Calculations on Co2InBi (space group P21) (at 4 GPa) with PBE yield a lattice constant a of 5.076 Å, a lattice constant b of 5.065 Å, a lattice constant c of 5.123 Å, a density of 11.15 g/cm³, a mean distance to the nearest neighbour of 2.602 Å and a mean distance from the Bi site to its 13 nearest neighbours of 2.935 Å. Calculations on Zn2Cd2SeTe3 (space group R3m) ((0001) plane strained biaxially by -1.2%) with PBE yield a lattice constant a of 4.398 Å, a lattice constant c of 44.04 Å, a density of 5.519 g/cm³, a mean distance to the nearest neighbour of 2.645 Å, a shortest distance from Cd to its first shell of neighbours of 2.693 Å and a longest distance from Cd to its first shell of neighbours of 2.861 Å. With PBEsol, we obtain for ZnGeN2 (space group R3m) (under uniaxial strain of +2% in the [0001] direction) a lattice constant a of 3.171 Å, a lattice constant c of 16.07 Å, a density of 5.909 g/cm³, a mean distance to the nearest neighbour of 1.878 Å, a shortest distance from Zn to its first shell of neighbours of 1.965 Å and a longest distance from Zn to its first shell of neighbours of 2.120 Å. With r²SCAN, we obtain for IrPt2PdSi4 (space group Pm) ((001) plane strained biaxially by -1%) a lattice constant a of 5.468 Å, a lattice constant b of 3.526 Å, a lattice constant c of 6.064 Å, a density of 11.38 g/cm³, a mean distance to the nearest neighbour of 2.406 Å and a shortest distance from Pd to its first shell of neighbours of 2.406 Å. Calculations on TaNbCN (space group P-6m2) ((0001) plane strained biaxially by +2%) with PBEsol yield a lattice constant a of 3.037 Å, a lattice constant c of 11.34 Å, a density of 10.99 g/cm³, a mean distance to the nearest neighbour of 2.233 Å, a shortest distance from Nb to its first shell of neighbours of 2.233 Å and a longest distance from Nb to its first shell of neighbours of 2.282 Å. Calculations on ordered Si0.5Ge0.5 (space group Cm) with PBE yield a lattice constant a of 20.61 Å, a lattice constant b of 3.973 Å, a lattice constant c of 6.868 Å, a density of 3.785 g/cm³, a mean distance to the nearest neighbour of 2.409 Å and a β of the conventional cell of 109.4 °. Calculations on Y2ScNbO7 (space group Cm) with PBE yield a lattice constant a of 6.829 Å, a lattice constant b of 9.579 Å, a lattice constant c of 5.498 Å, a density of 4.018 g/cm³, a mean distance to the nearest neighbour of 1.979 Å and a β of the conventional cell of 100.6 °. Experimentally, unstrained BaFBr (P4/nmm) has a density of 4.96 g/cm³ (291 K). Experimentally, unstrained BaFBr (PbFCl type, P4/nmm) has a = 4.508, c = 7.441 Å (single crystal, X-ray diffraction). With PBEsol, we obtain for matlockite-type BaFBr (space group P4/nmm) (+1.2% uniaxial strain along [110]) a lattice constant a of 4.481 Å, a lattice constant c of 7.328 Å, a density of 5.332 g/cm³, a mean distance to the nearest neighbour of 2.881 Å, a shortest distance from F to its first shell of neighbours of 2.644 Å and a longest distance from F to its first shell of neighbours of 2.644 Å. With r²SCAN, we obtain for Sc5Al2P7 (space group C2/m) ((010) plane strained biaxially by -1%) a lattice constant a of 11.68 Å, a lattice constant b of 5.296 Å, a lattice constant c of 8.175 Å, a density of 3.283 g/cm³, a mean distance to the nearest neighbour of 2.541 Å and a shortest distance from P to its first shell of neighbours of 2.460 Å. With PBE+U, we obtain for BiMnF6 (space group Cmme) a lattice constant a of 8.463 Å, a lattice constant b of 10.30 Å and a lattice constant c of 5.012 Å. Calculations on Sn3Se4Te2 (space group P-3m1) ((0001) plane strained biaxially by +2%) with PBE+D3(BJ) yield a lattice constant a of 3.981 Å, a lattice constant c of 17.74 Å, a density of 6.325 g/cm³, a mean distance to the nearest neighbour of 2.829 Å, a shortest distance from Sn to its first shell of neighbours of 2.768 Å and a longest distance from Sn to its first shell of neighbours of 2.941 Å. With PBEsol, we obtain for ordered Ga0.5Al0.5P (space group R3m) ((0001) plane strained biaxially by -1.2%) a lattice constant a of 3.811 Å, a lattice constant c of 38.02 Å, a density of 3.306 g/cm³, a mean distance to the nearest neighbour of 2.344 Å, a shortest distance from Ga to its first shell of neighbours of 2.341 Å and a longest distance from Ga to its first shell of neighbours of 2.356 Å. Calculations on Ti2Fe2Pb (space group P4/mbm) with PBE yield a lattice constant a of 7.085 Å and a lattice constant c of 3.183 Å. Measurements on LuNi5 (P6/mmm) find a = 4.832 Å. With PBE, we obtain for LuNi5 (space group P6/mmm) a lattice constant a of 4.839 Å, a lattice constant c of 3.957 Å, a density of 9.694 g/cm³, a mean distance to the nearest neighbour of 2.483 Å, a shortest distance from Lu to its first shell of neighbours of 2.794 Å and a longest distance from Lu to its first shell of neighbours of 3.125 Å. With PBEsol, we obtain for ScInAl2N4 (space group I-4) a lattice constant a of 4.685 Å, a lattice constant c of 9.072 Å, a density of 4.500 g/cm³, a mean distance to the nearest neighbour of 1.958 Å, a shortest distance from N to its first shell of neighbours of 1.902 Å and a longest distance from N to its first shell of neighbours of 2.159 Å. With r²SCAN, we obtain for TiTaRu2 (space group P4/mmm) a lattice constant a of 3.095 Å, a lattice constant c of 6.297 Å, a density of 11.86 g/cm³, a mean distance to the nearest neighbour of 2.681 Å, a shortest distance from Ru to its first shell of neighbours of 2.666 Å and a longest distance from Ru to its first shell of neighbours of 3.253 Å. Calculations on RbSrVO4 (space group P212121) with PBE+U yield a lattice constant a of 5.991 Å, a lattice constant b of 7.709 Å and a lattice constant c of 10.18 Å. With r²SCAN, we obtain for GeSc2SeTe3 (space group Imm2) (-0.8% uniaxial strain along [010]) a lattice constant a of 5.792 Å, a lattice constant b of 5.772 Å and a density of 5.323 g/cm³. Calculations on ZrOSe (space group F-43m) with PBEsol yield a lattice constant a of 5.928 Å, a density of 5.937 g/cm³ and a mean distance to the nearest neighbour of 2.567 Å. Calculations on HfZr3Se8 (space group C2/m) (+2.4% uniaxial strain along [100]) with r²SCAN yield a lattice constant a of 16.66 Å, a lattice constant b of 3.839 Å, a lattice constant c of 12.27 Å, a density of 5.661 g/cm³, a mean distance to the nearest neighbour of 2.680 Å and a shortest distance from Zr to its first shell of neighbours of 2.669 Å. Calculations on GePbCSn (space group P-4m2) ((001) plane strained biaxially by -0.8%) with PBE yield a lattice constant a of 3.992 Å, a lattice constant c of 12.09 Å, a density of 7.079 g/cm³, a mean distance to the nearest neighbour of 2.440 Å, a shortest distance from Sn to its first shell of neighbours of 2.295 Å and a longest distance from Sn to its first shell of neighbours of 2.619 Å. When SiCo (P213) is measured, the density is 6.56 g/cm³ (300 K). With PBEsol, we obtain for CsCl-type SiCo (space group Pm-3m) a lattice constant a of 2.753 Å, a density of 6.926 g/cm³ and a mean distance to the nearest neighbour of 2.384 Å. With PBEsol, we obtain for HfNbO4 (space group R-3m) a lattice constant a of 3.514 Å, a lattice constant c of 17.39 Å, a density of 8.989 g/cm³, a mean distance to the nearest neighbour of 2.153 Å, a shortest distance from O to its first shell of neighbours of 2.149 Å and a longest distance from O to its first shell of neighbours of 2.189 Å. With PBEsol, we obtain for Li8SiGeO8 (space group Amm2) (under uniaxial strain of +0.8% in the [010] direction) a lattice constant a of 5.949 Å, a lattice constant b of 7.729 Å, a lattice constant c of 7.297 Å, a density of 2.813 g/cm³, a mean distance to the nearest neighbour of 1.811 Å and a shortest distance from Si to its first shell of neighbours of 1.652 Å.